At the DFT (PBEsol) level, alpha-vanadium pentoxide (+1.5% biaxial strain in the (100) plane) shows a calculated E_g of 1.91 eV. Experiment gives unstrained V2O5 (Pmmn) a band gap of 2.06 eV (powder, diffuse reflectance).
At the DFT (r2SCAN) level, BaNiSn3 intermetallic (space group I4mm, #107) (+2% biaxial strain in the (001) plane) shows an electronic density of states near the Fermi level (within about 0.2 eV) of 0.399 states/eV per atom, a strain energy per atom of 7.530 meV/atom and an average in-plane normal stress (+ tensile, − compressive) of 2.135 GPa.
According to MS1, Ca3SnF2 (calcium tin fluoride) (space group Cmcm, #63) has a mean atomic volume of 23.5 A^3/atom.
At the PET-OMat-S+D3(BJ) (machine-learned potential) level, AlBNP (space group Pmc21, #26) (+1.5% biaxial strain in the (100) plane) shows a strain energy per atom of 6.319 meV/atom and an average in-plane normal stress (+ tensile, − compressive) of 5.703 GPa.
At the DFT (PBEsol) level, HfTiNb8 intermetallic (space group Cmmm, #65) (+4.5% biaxial strain in the (010) plane) shows a d_max from Nb to its first coordination shell of 3.414 Å and a strain along the (010) plane normal of -6.137 %.
At the DFT-LDA level, NiSi (nickel monosilicide) (space group Pmmn, #59) (+3% shear strain between [010] and [100]) shows an electronic density of states near the Fermi level (within about 0.2 eV) of 0.274 states/eV per atom, a mean Fermi speed of 5.885 10⁵ m/s, a strain energy per atom of 4.170 meV/atom and a stress in shear of 4.009 GPa.
According to DFT (PBEsol), SrBaSb2As2 (space group Pm, #6) has an incompressibility of 31 GPa.
According to hybrid DFT (HSE06), NiS (nickel(II) sulfide) (space group Fm-3m, #225) has a mean atomic volume of 12.9 A^3/atom. Experiment gives NiS (R3m) a volume of 13.96 Å³/atom (diffraction).
According to DFT (r2SCAN), wurtzite ZnSe (space group P63mc) has an E − E_ZB of 4.12 meV/atom.
At the hybrid DFT (HSE06) level, SrVO2 (strontium vanadium oxide) (space group R-3m, #166) (remark: not the ground state) shows a wavenumber of the lowest-lying optical phonon at the Brillouin zone centre (negative if imaginary) of 157.7 cm⁻¹.
According to DFT (r2SCAN), Cd2SiS4 (space group I-42m, #121) (+2% uniaxial strain along [100]) has a strain energy per atom of 0.927 meV/atom and a uniaxial stress σ (positive in tension) of 0.604 GPa.
According to HSE06+D3(BJ), SbScS2Te (space group Cm, #8) has a formation energy per atom of -1.17 eV atom⁻¹.